Simulation summary

Formula, Symmetry, System, Method, Remark, Volume [Å³/atom], lab value
Pt₈Cu, "I4/mmm, tetragonal", -, GFN1-xTB (tight binding), -, 16.8, -
Hf₂ZrSeTe₅, "P3m1, trigonal", pressurized to 6 GPa, SCAN+rVV10, -, 25.4, -
Rh₅Cu, "P4/mmm, tetragonal", -, MS-PBEl, -, 13.3, -
LaYO3, P2/m, -, GAM, -, 15.7, -
V5Fe, Cmmm, -, SCAN+rVV10, -, 12.3, -
Ca₂AuSb, "Fm-3m, cubic", -, MS2, -, 26.0, -
AgBa₂Br₅, "C2/c, monoclinic", -, PET-OMat-S (machine-learned potential), -, 34.4, -
ordered SrPb₂Sb₁.₅As₀.₅, "Cm, monoclinic", -, DFT-r2SCAN, -, 34.3, -
Ba₃SnS₄, "Pmm2, orthorhombic", pressurized to 6 GPa, DFT-PBEsol, -, 25.8, -
Zr₂CN₄, "P-3m1, trigonal", -, r2SCAN+SOC, -, 12.6, -
Zn2Mg2SeTe3, R3m, -, DFT-HSE06, -, 29.5, -
TiMo₂SiC₄, "P3m1, trigonal", -, LAK, -, 12.4, -
Hf3Si5, P-62m, -, DFT-PBEsol, -, 16.0, -
CaCuO₂, "P4/mmm, tetragonal", +0.8% isotropic strain within the (110) plane, DFT-r2SCAN, -, 11.8, -
BaSrF2, R-3m, -, PET-MAD-S 1.6 (machine-learned potential), -, 28.4, -
Cu₂Se, "Pn-3m, cubic", -, optB88-vdW, -, 23.9, Cu2Se (F-43m): volume = 16.60 Å³/atom (diffraction)
CaAg₂O₄, "I4₁/a, tetragonal", -, SevenNet-l3i5 (machine-learned potential), -, 13.3, -
ZrTiSi2, Pmn21, -, DFT-r2SCAN, -, 16.2, -
Hf4AlC2Se, P-6m2, -, DFT-r2SCAN, -, 16.2, -
InNbO4, Cmcm, -, DFT-PBEsol, -, 14.8, InNbO4 (P2/c): volume = 11.96 Å³/atom (diffraction)
ZrPt₅, "Cmmm, orthorhombic", -, EAM (force field), -, 16.5, -
ZnCd2Al2Te6, P1, -, SG4, -, 31.7, -
K₂InH₅, "P4/mmm, tetragonal", -, DFT-PBEsol, -, 17.2, -
TiCo₂Pt, "P4/mmm, tetragonal", -0.75% isotropic strain within the (001) plane, r2SCAN+rVV10, doubtful, 12.7, -
ordered Zn₀.₄Cd₀.₆S₀.₄Te₀.₆, "Imm2, orthorhombic", -, DFT-r2SCAN, -, 28.3, -
Cd3Hg2S5, R3m, -1% uniaxial strain along [0001], CAM-B3LYP, -, 25.7, -
K2LiGaF6, Fm-3m, -, PET-MAD-S 1.6 (machine-learned potential), -, 12.5, -
FeO₂, "P4₂nm, tetragonal", -, DFT-PBEsol, -, 8.6, FeO2 (P1): volume = 14.21 Å³/atom (diffraction)
AgInGeTe₄, "I-4, tetragonal", -, DFT-PBEsol, -, 32.8, -
Ga₃NP₂, "P6₃mc, hexagonal", -, DFT-r2SCAN, -, 17.2, -
Ag4InGa3Sb4, Pm, -, DFT-HSE06, -, 22.2, -
Ba₃SrNb₂O₉, "P-3m1, trigonal", -, DFT-HSE06, -, 15.6, Ba3SrNb2O9 (P63/mmc): volume = 16.33 Å³/atom (diffraction)